How well do first-principles methods describe tetragonal CsN3 (I4/mcm)?

Lattice constant c: calculated: r2SCAN meta-GGA 8.087 Å | measured: 8.04 Å; 8.091 Å (diffraction); 8.103 Å (295 K, synchrotron powder XRD)
Formation energy: calculated: DFT (PBEsol) -0.224 eV/atom; r2SCANh -0.159 eV/atom; r2SCAN+rVV10 -0.251 eV/atom; r2SCAN+D3(BJ)-ATM -0.232 eV/atom; r2SCAN meta-GGA -0.192 eV/atom; vdW-DF-cx -0.456 eV/atom; the RPA on formation and cohesion (on r2SCAN's orbitals) -0.03 eV/atom; HSE06 hybrid DFT -0.062 eV/atom; the RPA on formation and cohesion (on PBE's orbitals) -0.03 eV/atom; the RPA on formation and cohesion (on PBEsol's orbitals) -0.02 eV/atom; PET-MAD-S 1.6 (machine-learned potential) -0.252 eV/atom | measured: -2.4 kcal/mol, or -0.026 eV/atom (formation enthalpy, 298 K)
Lattice constant a: calculated: r2SCAN meta-GGA 6.571 Å | measured: 6.541 Å (diffraction); 6.541 Å (X-ray diffraction)
Highest zone-center phonon (calculated without LO-TO splitting): calculated: r2SCAN+D3(BJ)-ATM 2091 cm⁻¹; r2SCANh 2117 cm⁻¹; r2SCAN meta-GGA 2090 cm⁻¹; DFT (PBEsol) 2082 cm⁻¹ | measured: 2022 cm⁻¹ (azide antisymmetric stretch (nu3), infrared active)
Bulk modulus: calculated: r2SCAN meta-GGA 18 GPa; HSE06 hybrid DFT 15 GPa; r2SCAN+rVV10 21 GPa | measured: 18 GPa
Density: calculated: HSE06 hybrid DFT 3.21 g/cm³; r2SCAN+rVV10 3.46 g/cm³; r2SCAN meta-GGA 3.32 g/cm³; r2SCANh 3.33 g/cm³ | measured: 3.5 g/cm³ (approximate)